Compound & Space group & Case & Method & Remark & Calculated band gap [eV] & experiment \\
\hline
ordered Mo₀.₅W₀.₅Pt₂Si₃ & Pm, #6 & -3% (001) biaxial strain & HSE06 & - & 0.0 & - \\
Al₄Ru₅W & P4/mmm, #123 & pressure: 5 GPa & M06-SX & - & 0.0 & - \\
fergusonite gadolinium orthoniobate & - & - & HSE06 & doubtful: the k-points may have missed a band edge, or a crossing of bands & 5.1 & band gap = 4.93 eV (monoclinic fergusonite, powder, UV-vis diffuse reflectance) \\
AgBC₄N₄ (silver tetracyanoborate) & P4̄3m, #215 & pressure: 3 GPa & PBEsol & - & 4.1 & - \\
Sr₂TeSeV₄O₁₆ & C2/m, #12 & - & HSE06 & - & 2.4 & - \\
TiCdBaSe₄ & P2₁/m, #11 & +2% (100) biaxial strain & HSE06 & - & 2.3 & - \\
AlHgZr₂ & P4/mmm, #123 & - & BEEF-vdW & - & 0.0 & - \\
GaAgZr & P6₃/mmc, #194 & keeping the ZrCuGa lattice & HISS+SOC & - & 0.0 & - \\